Calculations on orthorhombic Bi4Se3O4 in #38 (biaxial ε∥ = -2.4%, (010) plane) with HLE16 yield a calculated smallest direct gap of 1.611 eV.
With HSE06, we obtain for monoclinic Tl2ZrCl4IBr in #8 a calculated smallest direct gap of 3.657 eV.
With HSE06, we obtain for rhombohedral ordered Cd0.2Zn0.8Se0.2Te0.8 in #160 (biaxial ε∥ = -1.2%, (10-10) plane) a calculated smallest direct gap of 1.254 eV, an energy relative to the unstrained cell of 2.291 meV/atom and a mean in-plane stress, positive in tension of -1.067 GPa.
Calculations on tetragonal NaGaTe2 (sodium gallium telluride) in #115 with HSE06 yield a calculated smallest direct gap of 1.201 eV.
When In3PAs2 (alloy, F-43m) is measured, the band gap is 0.7 eV (0 K, transmission edge and photoluminescence). Calculations on tetragonal In3PAs2 in #119 with HSE06 yield a calculated smallest direct gap of 0.672 eV.
With rev-vdW-DF2, we obtain for PbZn4Te2Se3 in Cm a calculated smallest direct gap of 1.533 eV.
Calculations on rhombohedral Cd6ZnTe7 (cadmium zinc telluride) in #160 with r2SCAN-L yield a calculated smallest direct gap of 1.004 eV.
With DD-r2SCANH, we obtain for rhombohedral Na2LiRhCl6 (sodium lithium rhodium chloride) in #146 (-0.8% [0001] uniaxial strain) a calculated smallest direct gap of 5.630 eV.
Calculations on rhombohedral ordered In0.5Al0.5P0.75As0.25 in #160 (in the In2Ga2P3As lattice) with HISS yield a calculated smallest direct gap of 2.191 eV.
With HSE06, we obtain for rhombohedral ordered Sn0.2Si0.8 in #166 a calculated smallest direct gap of 0.884 eV.
With HSE06, we obtain for monoclinic SrAl4S7 (strontium aluminum sulfide) in #15 (uniaxial ε_[010] = +2%, ε⊥ = 0) a calculated smallest direct gap of 3.765 eV.
Calculations on GaAl2BN4 in I-4 (-3% biaxial strain in the (001) plane) with DD-RSH-CAM yield a calculated smallest direct gap of 5.237 eV.
With HSE06, we obtain for monoclinic ordered AgGaS1.5Te0.5 in #5 (biaxial ε∥ = +1.5%, (001) plane) a calculated smallest direct gap of 1.808 eV, an energy relative to the unstrained cell of 2.490 meV/atom and a mean in-plane stress, positive in tension of 1.115 GPa.
Calculations on tetragonal ordered Rb0.5K0.5CaAs in #99 with HSE06 yield a calculated smallest direct gap of 2.193 eV.
Calculations on orthorhombic Ga2AlPSb2 in #44 with HSE06 yield a calculated smallest direct gap of 0.928 eV and a hole mass (harmonic mean over directions) of 0.154 m_e.
Measurements on Cu2HgGeS4 (high-temperature orthorhombic, Pmn21) find a band gap of 1.6 eV. Calculations on stannite Cu2HgGeS4 with HSE06 yield a calculated smallest direct gap of 1.085 eV.
With HSE06, we obtain for monoclinic CuCdAlTe3 (copper cadmium aluminum telluride) in #8 a calculated smallest direct gap of 1.459 eV.
With DD-r2SCANH, we obtain for trigonal Hf2SnS5Se in #156 a calculated smallest direct gap of 2.453 eV.
With evGW0@PBEsol, we obtain for BeCN2 in I-42d (at 6 GPa) a calculated smallest direct gap of 7.011 eV.
Calculations on hexagonal CuCNTe in #186 with RS-DDH yield a calculated smallest direct gap of 2.662 eV.
Calculations on monoclinic ZrTeS4 in #10 with r²SCAN yield a calculated smallest direct gap of 1.275 eV.
Experiment gives unstrained CuInS2 (I-42d) a band gap of 1.53 eV (bulk). With r²SCAN, we obtain for chalcopyrite CuInS2 in #122 (+3% biaxial strain in (001), no Poisson relaxation) a calculated smallest direct gap of 0.155 eV.
Calculations on Rb4SeTe in P4/mmm (on the lattice of K4SeTe) with GW (G₀W₀@r2SCAN) yield a calculated smallest direct gap of 3.688 eV.
Calculations on Zr3S3SeTe2 in Cm (+1.5% biaxial strain in the (001) plane) with r2SCAN+D3(BJ) yield a calculated smallest direct gap of 0.677 eV.
Calculations on rhombohedral ordered In0.6Ga0.2Al0.2N in #160 (biaxial ε∥ = +3%, (10-10) plane) with GW (G₀W₀@HSE06) yield a calculated smallest direct gap of 0.859 eV.
With GGA-PBEsol, we obtain for tetragonal Li2AgAsS4 in #121 (+4.5% biaxial strain in (100), no Poisson relaxation) a calculated smallest direct gap of 1.468 eV.
Calculations on trigonal ordered Sn0.25Si0.75 in #164 with r²SCAN (remark: doubtful: the gap is so narrow that the bands may be crossed or inverted) yield a calculated smallest direct gap of 0.284 eV.
With HSE06, we obtain for tetragonal RbClF in #139 (in the CsClF lattice) a calculated smallest direct gap of 4.585 eV.
With LMBJ, we obtain for half-Heusler LiZnP (biaxial ε∥ = -2%, (111) plane) a calculated smallest direct gap of 2.759 eV.
With LDA (VWN), we obtain for tetragonal Rb2ZnGeSe4 in #121 a calculated smallest direct gap of 1.906 eV.
With evGW0@PBEsol, we obtain for hexagonal CaCdAsH in #186 (in the CaCdPH lattice) a calculated smallest direct gap of 2.382 eV.
As measured, La2ZnTiO6 (P21/c) has a band gap of 3.9 eV (powder, diffuse reflectance). With HSE06, we obtain for rhombohedral La2ZnTiO6 (lanthanum zinc titanium oxide) in #148 a calculated smallest direct gap of 4.937 eV.